Calculations on calcium hexafluorozirconate (CaZrF6) (C2/m) with HSE06 yield an average volume per atom of 19.5 A^3/atom.
Calculations on Mg2Ga2Se3Te2 (P-3m1) with r2SCAN+D3(BJ) yield a computed smallest valence-to-conduction band gap at the same k-point of 1.836 eV.
Calculations on ordered ZrSi0.5Ge0.5O4 (I-4m2) with r2SCAN yield an incompressibility of 219 GPa.
With rVV10, we obtain for Sn3S4Se2 (P3m1) a C33 of 32.77 GPa, a C44 of 9.70 GPa, a Voigt-Reuss-Hill Poisson ratio ν_VRH of 0.272 and a directionally averaged hole effective mass (harmonic mean) of 0.827 m0.
Calculations on ordered Cs0.5Rb0.5CdP (P4mm) (+1.6% equibiaxial strain in (001)) with PET-MAD-S 1.6+D3(BJ) (machine-learned potential) yield a frequency of the lowest Γ-point optical mode (negative values denote imaginary frequencies) of 64.90 cm^-1.
Calculations on Ag2ZnSnSe3S (Cm) with GW (G0W0@HSE06) yield a computed band gap Eg of 0.97 eV.
Calculations on LiCd2AlSe4 (I-42m) with PBEsol yield an average electron effective mass of 0.16 m0.
With r2SCAN, we obtain for InPSTe3 (P1) (remark: doubtful) a mean electronic dielectric constant ε∞ of 8.924 and a long-wavelength refractive index n∞ averaged over polarisation directions of 2.987.
Calculations on zinc telluride (ZnTe) (P63mc) (pressurized to 2 GPa) with CHGNet 0.3.0+D3(BJ) (machine-learned potential) yield a frequency of the lowest Γ-point optical mode (negative values denote imaginary frequencies) of 12.99 cm^-1.
With PBEsol, we obtain for Zn6S5Se (C222) (remark: without LO-TO splitting) an ω_max(Γ) of 328 cm^-1.
Calculations on wurtzite CdS (P63mc) (+1% biaxial strain in the (11-20) plane) with r2SCAN yield an average volume per atom of 25.7 A^3/atom. As measured, unstrained CdS (P63mc) has a volume of 25.12 Å³/atom (diffraction).
Calculations on BeZn2CdS4 (P-42m) (at the lattice parameters of BeZn2CdSe4) with r2SCAN (remark: without LO-TO splitting) yield an ω_max(Γ) of 362 cm^-1.